DFT results

compound & symmetry & case & functional & remark & result & experiment \\
\hline
zinc selenide (ZnSe) & #186 & on the lattice of ZnS & PBE0@PBE & - & calculated bandgap 3.67 eV & unstrained ZnSe (wurtzite, P63mc): band gap = 2.8 eV (300 K, direct) \\
SbTaSe4 & #187 & -1% biaxial strain in the (0001) plane & rev-vdW-DF2 & - & average DOS within approximately ±0.2 eV of the Fermi level 0.661 states/eV per atom; strain energy per atom 2.362 meV/atom; average in-plane stress (σ_xx + σ_yy)/2 (tensile > 0) -1.499 GPa & - \\
GeSi5 & #156 & at 4 GPa & GFN1-xTB (tight binding) & - & lowest Γ-point phonon frequency excluding acoustic modes (imaginary reported as negative) 49.61 cm⁻¹ & - \\
GeO2 & #96 & - & PBEsol & - & total (electronic + ionic) dielectric constant 5.7 & GeO2 (P42/mnm): static permittivity = 14.5 (single crystal, in the basal plane, infrared reflectance) \\
strontium cadmium sulfide (SrCd4S5) & #166 & - & MACE-MPA-0 (machine-learned potential) & - & cell volume per atom 22.1 Å³ per atom & - \\
ZnIn2Se4 & I-4 & -2% biaxial strain in the (001) plane & PBE & without LO-TO splitting & highest optical phonon frequency at Γ 209 cm⁻¹ & - \\
calcium zirconium titanium oxide (Ca2ZrTiO6) & #87 & - & r2SCAN & doubtful & electron band mass 1.01 m₀ & - \\
PbSi2C3 & P3m1 & - & PBEsol & - & formation energy from the elements 0.53 eV/atom & - \\
Mg3CdS4 & P-6m2 & - & PBEsol & - & cell volume per atom 21.7 Å³ per atom & - \\
Ag2CaH2Cl2 & #123 & - & PBE+D4 & without LO-TO splitting & highest optical phonon frequency at Γ 1658 cm⁻¹ & - \\
Hf6CoBi2 & P-62m & - & PBE & - & average DOS within approximately ±0.2 eV of the Fermi level 0.644 states/eV per atom & - \\
LiBiTeO6 & Imma & - & r2SCAN & - & electron band mass 0.37 m₀ & - \\
Zn4Sn2SiGeN8 & P1 & -2% biaxial strain in the (001) plane & SevenNet-0 (machine-learned potential) & - & cell volume per atom 12.3 Å³ per atom & - \\
tungsten titanium rhenium sulfide (WTi2ReS8) & #187 & - & PBE+D3(BJ) & - & ρ 5.663 g/cm³; average nearest-neighbour interatomic distance 2.407 angstrom; lattice parameter a 3.233 angstrom; unit-cell parameter c 23.40 angstrom; mean bond length between the Ti site and its 6 nearest neighbours 2.409 angstrom & - \\
3C-GeC & - & +1% biaxial strain in the (001) plane & GW (G0W0@PBE) & - & calculated minimum direct band gap 3.963 eV & - \\
Sr2TiN2Br2 & #139 & - & PBEsol & - & lattice parameter a 4.108 angstrom; unit-cell parameter c 16.22 angstrom; ρ 4.986 g/cm³; average nearest-neighbour interatomic distance 2.429 angstrom; smallest first-neighbour distance of nitrogen 2.054 angstrom; first-shell N bond distance (max.) 2.054 angstrom & - \\
intermetallic SrMgNi & #62 & - & PBE & - & calculated band gap on the k-point mesh, which may exceed the true gap (0 if below 0.1 eV) 0.00 eV & - \\
Sr2ZrPbO6 & P4/mmm & on the lattice of Sr2ZrTiO6 & optB88-vdW & - & calculated bandgap 2.85 eV & - \\
titanium oxide (TiO2) & #137 & - & LDA+U & - & calculated minimum direct band gap 2.920 eV & TiO2 (anatase, I41/amd): smallest direct gap = 3.98 eV (experiment quoted from earlier work) \\
tin silicide (Sn2Si) & #44 & - & PBEsol & - & cell volume per atom 30.6 Å³ per atom & - \\
intermetallic RuNi & #65 & - & PBE & - & net spin moment 0.06 Bohr magnetons per atom & - \\
palladium copper antimonide (Pd3Cu3Sb2) & #25 & on the lattice of Ag3Cu3Sb2 & revPBE & - & average DOS within approximately ±0.2 eV of the Fermi level 0.432 states/eV per atom & - \\
intermetallic Fe3Sn & #221 & - & revTPSS & - & cell volume per atom 13.3 Å³ per atom & Fe3Sn (P63/mmc): volume = 13.98 Å³/atom (diffraction) \\
WMoSe2Te2 & #156 & +2.25% biaxial strain in the (0001) plane, other dimensions held & PET-MAD-S 1.6+D3(BJ) (machine-learned potential) & - & strain energy per atom 12.01 meV/atom; average in-plane stress (σ_xx + σ_yy)/2 (tensile > 0) 3.602 GPa & - \\
Sn2SiC2 & #160 & - & LDA & doubtful & average DOS within approximately ±0.2 eV of the Fermi level 0.238 states/eV per atom & - \\
lanthanum bismuth aluminum oxide (LaBiAl2O6) & #123 & - & r2SCAN+D3(BJ)-ATM & - & lowest Γ-point phonon frequency excluding acoustic modes (imaginary reported as negative) -128.2 cm⁻¹ & - \\
indium gallium nitride (InGaN2) & #115 & - & HSE06 & - & calculated bandgap 1.55 eV & In0.5Ga0.5N (alloy, wurtzite, P63mc): band gap = 1.75 eV (film, 295 K, optical absorption) \\
cobalt chromium oxide (CoCrO4) & #63 & - & PBEsol & - & cell volume per atom 10.4 Å³ per atom & volume = 11.92 Å³/atom (diffraction) \\
magnesium oxide (MgO) & #136 & - & MACE-MPA-0 (machine-learned potential) & - & cell volume per atom 12.7 Å³ per atom & MgO (Fm-3m): volume = 9.34 Å³/atom (296 K, diffraction) \\
lead chloride (PbCl2) & - & 2D sheet & RPBE & - & VBM depth below vacuum 7.37 eV & - \\
rubidium platinum chloride (Rb2PtCl4) & #123 & - & PBEsol & - & lowest Γ-point phonon frequency excluding acoustic modes (imaginary reported as negative) 63.66 cm⁻¹; average high-frequency dielectric constant 2.749; mean long-wavelength refractive index 1.658 & - \\
hafnium titanium nitride (HfTiN2) & #123 & at 7.5 GPa & WC & - & average DOS within approximately ±0.2 eV of the Fermi level 0.379 states/eV per atom; mean Fermi velocity ⟨v_F⟩ 7.871 10⁵ m/s & - \\